DFT results

cubic perovskite potassium tin iodide, P = 2 GPa by LDA (remark: doubtful: the k-mesh, or the interpolation on it, may be too coarse; without LO-TO splitting) => maximum zone-center phonon frequency (no LO-TO splitting) 103 1/cm
HfTiN2 (R3m) by PBEsol (remark: without LO-TO splitting) => maximum zone-center phonon frequency (no LO-TO splitting) 556 1/cm
HgCd3S2Se2 (P3m1), +2% biaxial strain in the (0001) plane by Stillinger-Weber (force field) (remark: without LO-TO splitting) => maximum zone-center phonon frequency (no LO-TO splitting) 349 1/cm
Sr2BaGe3O9 (P4/mmm, No. 123) by MACE-MPA-0 (machine-learned potential) (remark: without LO-TO splitting) => maximum zone-center phonon frequency (no LO-TO splitting) 633 1/cm
YCdInO4 (R3m) by SevenNet-0 (machine-learned potential) (remark: without LO-TO splitting) => maximum zone-center phonon frequency (no LO-TO splitting) 588 1/cm
AuIrMo6 (Pm-3, No. 200) by PBE (remark: without LO-TO splitting) => maximum zone-center phonon frequency (no LO-TO splitting) 241 1/cm
TaNiN2 (P-6m2, No. 187) by PET-OMat-S (machine-learned potential) (remark: without LO-TO splitting) => maximum zone-center phonon frequency (no LO-TO splitting) 545 1/cm
ZrHfSe4 (C2/m, No. 12), biaxially strained by +0.5% in the (100) plane by PBE+D3(BJ) (remark: without LO-TO splitting) => maximum zone-center phonon frequency (no LO-TO splitting) 235 1/cm
HfSiO4 (Cmmm) by CHGNet 0.3.0 (machine-learned potential) (remark: without LO-TO splitting) => maximum zone-center phonon frequency (no LO-TO splitting) 854 1/cm; vs expt.: HfSiO4 (I41/amd): highest zone-centre phonon 1018 cm⁻¹ (Raman spectroscopy)
Sc2YN3 (P-3m1) by SevenNet-0 (machine-learned potential) (remark: without LO-TO splitting) => maximum zone-center phonon frequency (no LO-TO splitting) 634 1/cm
TiNbSiGe (Pmmm, No. 47) by PET-OMAD-S (machine-learned potential) (remark: without LO-TO splitting) => maximum zone-center phonon frequency (no LO-TO splitting) 376 1/cm
YInZr2N4 (Cmmm) by PET-OMat-S (machine-learned potential) (remark: without LO-TO splitting) => maximum zone-center phonon frequency (no LO-TO splitting) 549 1/cm
cubic strontium titanate (Pm-3m, No. 221), [110]–[001] shear strain: +2.25% by r²SCAN (remark: without LO-TO splitting) => maximum zone-center phonon frequency (no LO-TO splitting) 554 1/cm; vs expt.: unstrained SrTiO3 (cubic perovskite, Pm-3m): highest zone-centre phonon 546 cm⁻¹ (earlier experimental reports)
Bi2ZnGeO6 (R3, No. 146) by MACE-MPA-0 (machine-learned potential) (remark: without LO-TO splitting) => maximum zone-center phonon frequency (no LO-TO splitting) 602 1/cm
Al2LaGe2 (P-3m1, No. 164), biaxially strained by -1.5% in the (0001) plane by PET-MAD-S 1.6 (machine-learned potential) (remark: without LO-TO splitting) => maximum zone-center phonon frequency (no LO-TO splitting) 315 1/cm
wurtzite ZnO (P63mc) by PBE (remark: without LO-TO splitting) => maximum zone-center phonon frequency (no LO-TO splitting) 509 1/cm; vs expt.: highest zone-centre phonon 551.7 cm⁻¹ (single crystal, 10 K, inelastic neutron scattering)
AlInO3 (P63/mmc, No. 194), uniaxial ε_[0001] = +1%, ε⊥ = 0 by PET-OMat-S (machine-learned potential) (remark: without LO-TO splitting) => maximum zone-center phonon frequency (no LO-TO splitting) 723 1/cm
Ge5SiN8 (R-3m) by PET-OMAD-S+D3(BJ) (machine-learned potential) (remark: without LO-TO splitting) => maximum zone-center phonon frequency (no LO-TO splitting) 869 1/cm
SnGeSeTe (R3m, No. 160), uniaxial [0001] strain of +3% by PBE (remark: without LO-TO splitting) => maximum zone-center phonon frequency (no LO-TO splitting) 170 1/cm
GeSiO4 (Cmmm, No. 65), uniaxial [001] strain of +1.2% by MACE-MPA-0 (machine-learned potential) (remark: without LO-TO splitting) => maximum zone-center phonon frequency (no LO-TO splitting) 856 1/cm
ZnHgSTe (Pmm2), +4.5% shear strain between [100] and [001] by PBEsol (remark: without LO-TO splitting) => maximum zone-center phonon frequency (no LO-TO splitting) 244 1/cm
gamma-copper(I) bromide (F-43m, No. 216) by PBEsol (remark: without LO-TO splitting) => maximum zone-center phonon frequency (no LO-TO splitting) 148 1/cm; vs expt.: highest zone-centre phonon 135 cm⁻¹ (77 K, inelastic neutron scattering)
NbZr2O6 (P-3m1, No. 164) by SevenNet-0 (machine-learned potential) (remark: without LO-TO splitting) => maximum zone-center phonon frequency (no LO-TO splitting) 467 1/cm
NbTaN2 (Imm2, No. 44) by PET-OMAD-S (machine-learned potential) (remark: without LO-TO splitting) => maximum zone-center phonon frequency (no LO-TO splitting) 555 1/cm